First-principles data

tetragonal Pd2LaSr (space group P4/mmm, tetragonal); r²SCAN; calculated band gap 0.00 eV
Mn2GaGe (space group I4mm); PET-OMat-S (machine-learned potential); energy of formation -0.13 eV/atom
trigonal Sn2Ta2S7Se (space group P3m1, trigonal); LDA (VWN); calculated band gap 0.00 eV
tetragonal Nb3Hf (space group P4/mmm, tetragonal); r²SCAN; density of states within about 0.2 eV of the Fermi level 1.614 states/eV per atom; mean Fermi velocity 4.384 10⁵ m/s; Drude plasma energy (mean over directions) 7.807 eV; Drude plasma energy (in the basal plane) 7.672 eV; Drude plasma energy (along c) 8.072 eV; resistivity times mean free path, ρλ (mean over directions) 4.619 10⁻¹⁶ Ω m²
GePtO4 (space group I41md); r2SCAN+rVV10; volume 10.0 Å³/atom
monoclinic WNiO4 (space group P2/c, monoclinic); PBEsol (remark: not the ground state); largest spin moment on one atom 1.528 μB; vs measured: ordered moment 2.25 μB (for Ni, by neutron diffraction, on a single crystal)
tetragonal NbHf2Sb (space group P4/mmm, tetragonal); AM05; lowest optical phonon at the zone centre (negative if imaginary) 97.54 cm⁻¹
PbTiF6 (space group Fm-3m); HSE06; density 3.764 g/cm³; mean distance to the nearest neighbour 1.942 Å; lattice constant a 8.668 Å; mean distance from the Pb site to its 6 nearest neighbours 2.467 Å
hexagonal TiSe (space group P6_3/mmc, hexagonal), -1% uniaxial strain along [0001]; LDA (VWN); density of states within about 0.2 eV of the Fermi level 0.605 states/eV per atom; mean Fermi velocity 2.442 10⁵ m/s
tetragonal Ga3PdLa (space group I4mm, tetragonal); optB88-vdW; density of states within about 0.2 eV of the Fermi level 0.459 states/eV per atom
cubic InIr2Ti (space group Fm-3m, cubic); r2SCAN+rVV10 (remark: doubtful: it includes the strain energy of another functional's geometry); energy of formation -0.57 eV/atom
rhombohedral In2O3 (space group R3m, rhombohedral); r²SCAN; volume 13.5 Å³/atom; vs measured: In2O3 (R-3c): volume 12.61 Å³/atom (diffraction)